Calculations on rhombohedral Sc₂AlGaO₆ [No. 146] with GGA-PBEsol yield a crystal density of 4.608 g/cm³, a mean distance to the closest neighbouring atom of 1.937 Å, a unit-cell parameter a of 5.117 Å, a c lattice constant of 13.47 Å, an Al–neighbour distance averaged over the 6 closest atoms of 1.933 Å and a Ga–neighbour distance averaged over the 6 closest atoms of 2.014 Å. With GGA-PBE, we obtain for a neutral chlorine vacancy (VCl) in trigonal Na₃ClI₂ [No. 164] (24-atom cell, from the pure elements) a formation enthalpy of 4.31 eV. Calculations on a neutral tin vacancy (VSn) (site 1 of 2) in orthorhombic TiSn₃O₈ [No. 65] (24-atom cell) with GGA-PBE yield a calculated maximum gap around the Fermi energy of 0.982 eV and a calculated E_gap (HOMO-LUMO) of 0.142 eV. Calculations on trigonal ordered In₀.₅Al₀.₅As(11-20) surface [No. 156] (8.3 Å film) with HSEsol yield a calculated smallest valence-to-conduction band gap at the same k-point of 2.135 eV. Calculations on rhombohedral Pd₃PtAl₃Ge [No. 146] with PW91 (remark: doubtful: it includes the strain energy of another functional's geometry) yield a mixing energy relative to Pd₄Al₃Ge and Pt₄Al₃Ge in the R3 structure of -14.01 meV atom⁻¹. Calculations on monoclinic In₃Al₂GaP₃As₃ [No. 8] with PET-OMAD-S (machine-learned potential) yield a bulk modulus B0 of 64 GPa. With r²SCAN, we obtain for rhombohedral silver(10-11) surface [No. 166] (9.8 Å film) a mean density of states in a window of roughly ±0.2 eV centred on EF of 0.263 states/eV per atom. Calculations on a 2D sheet of tetragonal Ge₂CO₂ [No. 119] (2 layers) with PBEsol+D3(BJ) yield an ionization potential (IP) of 7.46 eV. Calculations on orthorhombic Ga₃P₂As(0 1 0) surface [No. 44] (5.9 Å film) with HSE06@PBE yield an ionization potential (IP) of 5.52 eV. With GGA-PBEsol, we obtain for the (11-20) surface of NiCuAl [P3m1] (5.3 Å film) a mean distance to the closest neighbouring atom of 2.374 Å, a slab thickness between the outermost nuclei of 4.261 Å and a min. internuclear distance of 2.308 Å. With GGA-PBEsol, we obtain for trigonal ordered Cd₀.₅Hg₀.₅Te(11-20) surface [No. 156] (9.2 Å film) a calculated band gap Eg of 1.14 eV. With DFT-LDA, we obtain for monoclinic Al₈Te₃Se₃S₂ [No. 6] (remark: doubtful: it includes the strain energy of another functional's geometry) a ΔEf of -0.57 eV per atom. With PBE+D3(BJ), we obtain for trigonal HfSnS₄ [No. 164] a calculated maximum gap around the Fermi energy of 0.906 eV and a calculated E_gap (HOMO-LUMO) of 0.906 eV. Calculations on a silver atom occupying a silicon lattice site (AgSi) (site 2 of 2) in orthorhombic ordered Ge₀.₂₅Si₀.₇₅O₂ [No. 65] (1 in 6) with DFT-LDA (remark: doubtful: it includes the strain energy of another functional's geometry) yield a substitution energy of 10.62 eV. With DFT-LDA, we obtain for a 2D sheet of trigonal ordered GaSe₀.₅S₀.₅ [No. 156] (3 layers) (remark: doubtful) a conduction band minimum below the vacuum level of 3.78 eV. Calculations on monoclinic MgCdZnO₃ [No. 8] with GGA-PBEsol yield a Zn–neighbour distance averaged over the 4 closest atoms of 1.997 Å. Calculations on the (100) surface of GeSiO4 [Cmmm] (6.1 Å film) with PBEsol+D3(BJ) (remark: doubtful: it includes the strain energy of another functional's geometry) yield a surface energy σ of 1.54 J/m2. Calculations on a 2D sheet of trigonal CdSiS₃ [No. 156] (1 layer) with r²SCAN+D3(BJ) (remark: doubtful: it includes the strain energy of another functional's geometry) yield a ΔEf of -0.36 eV per atom. Calculations on W2MoCrN4 [P-3m1] with PET-OMAD-S (machine-learned potential) yield a C44 of 230.3 GPa and a νH of 0.254. Calculations on β1-NiZn(1 1 0) surface (11.5 Å film) with DFT-LDA yield a mean density of states in a window of roughly ±0.2 eV centred on EF of 0.502 states/eV per atom. With GGA-PBE, we obtain for tetragonal Cd₂SiGeAs₄ [No. 82] a Voigt–Reuss–Hill shear modulus of 28.46 GPa, a VRH-averaged elastic modulus E of 72.88 GPa, a Γ-point frequency of the computational cell's topmost phonon branch of 354.3 cm^-1, a mixing energy relative to CdSiAs₂ and CdGeAs₂ in the I-42d structure of -0.400 meV atom⁻¹, a νH of 0.280 and a longitudinal wave speed cL in a polycrystal of 4.301 km/s. Calculations on zinc blende gallium phosphide(1 1 0) surface (17.5 Å film) with revPBE yield a surface energy σ of 0.65 J/m2. As measured, the (110) surface of GaP (F-43m) has a surface energy of 1.9 J/m² (zinc-blende, (110) face). With BLYP, we obtain for Sb substituting for Ge (site 3 of 5) in Ge5Si11 [Pm] (1 in 10) (remark: doubtful: it includes the strain energy of another functional's geometry) a substitution energy of 1.23 eV. With GGA-PBE, we obtain for a neutral arsenic-on-phosphorus antisite (AsP) (site 2 of 3) in monoclinic Ta₂Nb₂AsP₃ [No. 8] (24-atom cell) a calculated E_gap (HOMO-LUMO) of 0.000 eV. Calculations on trigonal Ga₂AlP₂As(11-20) surface [No. 156] (7.8 Å film) with PW91 yield a conduction band minimum below the vacuum level of 4.06 eV. Calculations on an yttrium atom occupying a gadolinium lattice site (YGd) in hexagonal GdCo₅ [No. 191] (1 in 6) with GGA-PBEsol (remark: not the ground state) yield a unit-cell parameter a of 4.841 Å, a c lattice constant of 3.908 Å, a mean distance between the dopant and its 18 nearest neighbours of 3.000 Å and a relative change in volume per atom of -0.093 %. With GGA-PBE, we obtain for tetragonal Ga₂AlAs₂Sb(1 0 0) surface [No. 119] (4.2 Å film) a mean distance to the closest neighbouring atom of 2.473 Å, a slab thickness between the outermost nuclei of 3.027 Å and a min. internuclear distance of 2.421 Å. With GGA-PBEsol, we obtain for monoclinic BiSbSeTe₂(0 1 0) surface [No. 8] (6.4 Å film) a mean distance to the closest neighbouring atom of 2.793 Å, a slab thickness between the outermost nuclei of 4.644 Å and a min. internuclear distance of 2.700 Å. Calculations on a gallium atom occupying an indium lattice site (GaIn) in trigonal indium antimonide [No. 156] (1 in 18) with GGA-PBE yield a calculated E_gap (HOMO-LUMO) of 0.000 eV. With r²SCAN, we obtain for rhombohedral Ba₃Au₂ [No. 148] a mean density of states in a window of roughly ±0.4 eV centred on EF of 0.846 states/eV per atom. Calculations on a sheet of 1T-HfSe2 [P-3m1] (1 layer) with HSE yield a calculated smallest valence-to-conduction band gap at the same k-point of 2.252 eV. In experiments on bulk HfSe2 (1T, P-3m1), the smallest direct gap is 2.02 eV (reflectivity). With PW91, we obtain for the (1 1 1) face of cuprite (cuprous oxide) (9.9 Å film) (remark: doubtful: it includes the strain energy of another functional's geometry) a surface energy σ of 0.77 J/m2.